DFT results

At the TASK level, neutral Se on the Sb site (Se_Sb) (site 1 of 2) in Sb2SnSe5 (P1, no. 1) (periodic cell with 32 atoms) shows a computed largest spacing between adjacent energy levels near the Fermi level of 1.501 eV and a computed E_gap (HOMO-LUMO) of 0.000 eV.
According to BEEF-vdW, a Se-for-P substitution (Se_P) (site 2 of 2) in Ga4NP3 (Pmm2, no. 25) (substituted fraction x = 1/12) has a computed largest spacing between adjacent energy levels near the Fermi level of 0.202 eV and a computed E_gap (HOMO-LUMO) of 0.000 eV.
At the hybrid DFT (HSE06) level, a Ga-for-Ge substitution (Ga_Ge) in Sr3HfGe2O9 (P-3m1, no. 164) (substituted fraction x = 1/6) shows a computed largest spacing between adjacent energy levels near the Fermi level of 4.530 eV and a computed E_gap (HOMO-LUMO) of 0.000 eV.
At the hybrid DFT (HSE06) level, a neutral Cd vacancy (site 3 of 4) in Cd4Zn3Te7 (Imm2) (28-atom cell) shows a computed largest spacing between adjacent energy levels near the Fermi level of 1.628 eV and a computed E_gap (HOMO-LUMO) of 0.000 eV.
According to GW (G₀W₀@r2SCAN), a neutral vacancy on the Se sublattice (V_Se) (site 3 of 5) in Mg2Cd4SSe5 (Pm, no. 6) (periodic cell with 48 atoms) (remark: doubtful: the k-points may have missed a band edge, or a crossing of bands) has a computed largest spacing between adjacent energy levels near the Fermi level of 2.562 eV and a computed E_gap (HOMO-LUMO) of 2.562 eV.
According to TM, Ti substituting for Sn in CaBi2SnO6 (R3) (1 in 4) has a computed largest spacing between adjacent energy levels near the Fermi level of 2.972 eV and a computed E_gap (HOMO-LUMO) of 2.972 eV.
According to r2SCAN+rVV10, Zr substituting for Hf in Ba2HfSe4 (P21/m) (1 in 4) has a computed largest spacing between adjacent energy levels near the Fermi level of 2.396 eV and a computed E_gap (HOMO-LUMO) of 2.396 eV.
At the hybrid DFT (HSE06) level, alpha-RbN3 (I4/mcm, no. 140) shows a computed largest spacing between adjacent energy levels near the Fermi level of 5.520 eV and a computed E_gap (HOMO-LUMO) of 5.520 eV.
At the B1WC level, an Au-for-Mg substitution (Au_Mg) in rock-salt MgO (substituted fraction x = 1/16) (remark: doubtful) shows a computed largest spacing between adjacent energy levels near the Fermi level of 1.976 eV. Measurements on undoped MgO (Fm-3m) find a band gap of 7.8 eV (direct).
At the hybrid DFT (HSE06) level, chalcopyrite AgAlS2 (I-42d) shows a computed largest spacing between adjacent energy levels near the Fermi level of 3.155 eV and a computed E_gap (HOMO-LUMO) of 3.155 eV. When it is measured, the band gap is 3.13 eV (single crystal, room-temperature gap).
According to hybrid DFT (HSE06), Mn substituting for Sn in Sr2SnO4 (P42/ncm) (1 in 4) has a computed largest spacing between adjacent energy levels near the Fermi level of 2.987 eV, a computed E_gap (HOMO-LUMO) of 2.987 eV, a total spin moment per cell of 3 μB and a largest local magnetic moment (spin contribution) of 2.763 μB. In experiments on undoped Sr2SnO4 (Cmce), the optical gap is 4.6 eV (roughly, at an unstated temperature, by optical absorption).
According to hybrid DFT (HSE06), a Mg-for-Si substitution (Mg_Si) (site 1 of 2) in SiO2 (C2/m, no. 12) (substituted fraction x = 1/12) has a computed largest spacing between adjacent energy levels near the Fermi level of 5.595 eV, a total spin moment per cell of 2 μB and a largest local magnetic moment (spin contribution) of 0.341 μB. As measured, undoped SiO2 (phase not stated) has a band gap of 9.0 eV (300 K).